Simulation summary

Task: estimate the DFT-PBEsol result for rhombohedral As2 Ga6 In1 P5 (R3m).
Answer: volume 21.5 Å³ per atom

Task: estimate the DFT (LDA) result for β-mercury(II) sulfide.
Answer: volume 24.2 Å³ per atom
Experiment gives it a volume of 25.05 Å³/atom (diffraction).